Computed values

With DFT-r2SCAN, we obtain for Ga2BaO4 in Ama2 a mean high-frequency relative permittivity of 3.225 and an isotropically averaged refractive index n(λ → ∞) of 1.796. Calculations on Cu4Si in I4/m (+2.25% uniaxial strain along [001]) with DFT-r2SCAN yield an average volume per atom of 12 Å³ per atom. Calculations on GaAu2Ta in Cmmm with DFT-PBEsol yield an average volume per atom of 17 Å³ per atom. Calculations on kesterite SnZnCu2Se4 in I-4 (-2% uniaxial strain along [001]) with DFT-r2SCAN yield a cell length a of 5.743 Å, a c of 11.16 Å, a ρ_calc of 5.660 g/cm3, an average nearest-neighbor distance ⟨dNN⟩ of 2.437 Å, a distance from selenium to the closest atom in its first coordination shell of 2.408 Å and a largest Se–ligand distance in the first coordination shell of 2.581 Å. In experiments on unstrained SnZnCu2Se4 (I-4), a = 5.693 Å (neutron powder diffraction) and the density is 5.67 g/cm³. Calculations on La2H2Te2SeS in Pm with rev-vdW-DF2 (remark: doubtful: the cell and its end members may not have kept one structure) yield an alloy formation enthalpy from the Pm parent compounds LaHTeSe and LaHTeS of 19.11 meV per atom. Calculations on NbWTa2C2 in Pm with DFT-PBEsol yield an isotropic aggregate VP of 5.886 km s⁻¹, a transverse sound velocity vt of the polycrystalline aggregate of 3.311 km s⁻¹ and an elastic-constant Debye temperature TD of 462.9 K. With DFT-PBEsol, we obtain for SnGe in R-3m (-2% biaxial strain in the (0001) plane) an average volume per atom of 28 Å³ per atom. With AM05, we obtain for MgScRhSn in F-43m (remark: doubtful) a Fermi velocity averaged over the Fermi surface of 5.870 10⁵ m/s. Calculations on Ge2N2O in Cmc21 with BLYP yield an average volume per atom of 15 Å³ per atom. Experimentally, it has a volume of 13.68 Å³/atom (diffraction). Calculations on NaGaO2 in I-42d (-2% biaxial strain in the (100) plane) with DFT-r2SCAN yield a lowest zone-center optical phonon frequency (negative if imaginary) of 150.9 cm⁻¹, a mean high-frequency relative permittivity of 2.959 and an isotropically averaged refractive index n(λ → ∞) of 1.720. Calculations on AlZnHf4O2 in P-6m2 with DFT-PBEsol (remark: doubtful: it relaxed to a cell whose proportions differ from the given one's by over 8%) yield a single-crystal elastic constant C33 of 212.2 GPa, a single-crystal elastic constant C44 of 61.22 GPa, an isotropic Poisson ratio (VRH) of 0.332, an isotropic aggregate VP of 4.449 km s⁻¹, a transverse sound velocity vt of the polycrystalline aggregate of 2.229 km s⁻¹ and an elastic-constant Debye temperature TD of 300.4 K. Calculations on SrCaTi2F10 in C2 with DFT-PBEsol yield an average volume per atom of 16 Å³ per atom. Calculations on GaInAlBAs4 in Pm with DFT-r2SCAN yield a ΔEf of -0.2 eV atom⁻¹. With AM05, we obtain for NiAs-type MgSe in P63/mmc (+0.75% biaxial strain in the (0001) plane) an average volume per atom of 21 Å³ per atom. Calculations on Ti2Hf in P-62m (on the lattice of HfZr2) with HISS yield a calculated Eg of 0.0 eV. Calculations on SnPbSSe in P21/m with DFT-PBEsol yield a VRH shear modulus G of 31.07 GPa, a VRH Young's modulus of 78.68 GPa, an isotropic Poisson ratio (VRH) of 0.266, an isotropic aggregate VP of 3.734 km s⁻¹, a transverse sound velocity vt of the polycrystalline aggregate of 2.107 km s⁻¹ and an elastic-constant Debye temperature TD of 235.8 K. Calculations on CdAg2SiSeTe3 in Cm with PET-OMat-S (machine-learned potential) yield a VRH shear modulus G of 14.11 GPa, a VRH Young's modulus of 37.89 GPa, an isotropic Poisson ratio (VRH) of 0.343, an isotropic aggregate VP of 3.272 km s⁻¹, a transverse sound velocity vt of the polycrystalline aggregate of 1.601 km s⁻¹ and an elastic-constant Debye temperature TD of 170.7 K. Calculations on InZnAgSe3 in P1 with DFT-PBEsol yield an average volume per atom of 26 Å³ per atom. Calculations on TlLi2PO4 in I-42m with DFT (LDA) yield a conduction-band effective mass of 0.72 m0. Calculations on Ir4P4Te3S in R3 (-1.5% biaxial strain in the (0001) plane) with DFT-HSE06 (remark: without LO-TO splitting) yield a highest phonon wavenumber at q = 0 (without LO–TO splitting) of 428 cm⁻¹. With DFT (LDA), we obtain for AlPd5Ge in P4/mmm a calculated Eg of 0.0 eV. With DFT-r2SCAN, we obtain for CdGa2 in I41/amd a DOS within ~0.4 eV of EF of 0.375 states/eV per atom and a highest phonon frequency at q = 0 for the cell used in the calculation of 225.3 cm⁻¹. Calculations on HgCd2MgTe4 in I-42m with HLE17 yield a conduction-band effective mass of 0.13 m0. Calculations on IrSrAs in P63/mmc with DFT-r2SCAN yield an average volume per atom of 23 Å³ per atom.